Computed values

| formula | space group | system | method | theoretical smallest direct gap [eV] | observed |
|---|---|---|---|---|---|
| open-framework Si (Si24) | Cmcm | at 4 GPa | GFN1-xTB (tight binding) | 0.476 | Si (Cmcm) at ambient pressure: smallest direct gap = 1.39 eV (powder, optical absorption edge) |
| Pb<sub>2</sub>ZrTiO<sub>6</sub> | P4/mmm | started as Cmmm | AM05 | 2.227 | - |
| MgZnO2 | P3m1 | +0.5% biaxial strain in the (0001) plane | HSE06@PBE | 3.581 | MgZnO2 (alloy, P63mc): band gap = 4.5 eV (film) |
| Cd4Zn4Te7Se | P3m1 | - | RPBE | 1.186 | - |